Calculated properties

PBE+U gives CaCrF$_5$ (space group C2/c) a maximum site-projected spin moment of 2.900 μ_B.
DFT (PBE) gives IrNiSi (space group Pnma) a maximum site-projected spin moment of 0.000 μ_B.
revTPSS gives Na4FeO3 (space group Cc) (+2% uniaxial strain along [001]) a maximum site-projected spin moment of 3.362 μ_B.
DFT (PBE) gives HfO$_8$V$_2$Zr (space group C222) a maximum site-projected spin moment of 1.028 μ_B.
DFT (PBE) predicts that O$_3$TiV (space group R3c) (remark: not the ground state) has a maximum site-projected spin moment of 1.545 μ_B.
hybrid DFT (HSE06) predicts that MnTe (space group P63/mmc) has a maximum site-projected spin moment of 4.285 μ_B. Experimentally, it has an ordered moment of 4.62 μB (for Mn, at 2 K, by neutron diffraction, on a single crystal).
DFT (r2SCAN) gives Al$_2$Ni$_3$O$_8$Ti (space group Pmc2$_1$) a maximum site-projected spin moment of 1.670 μ_B.
DFT-LDA gives BiFeO$_6$PbTi (space group Imm2) (-1.5% biaxial strain in the (100) plane, other dimensions held) a maximum site-projected spin moment of 4.008 μ_B.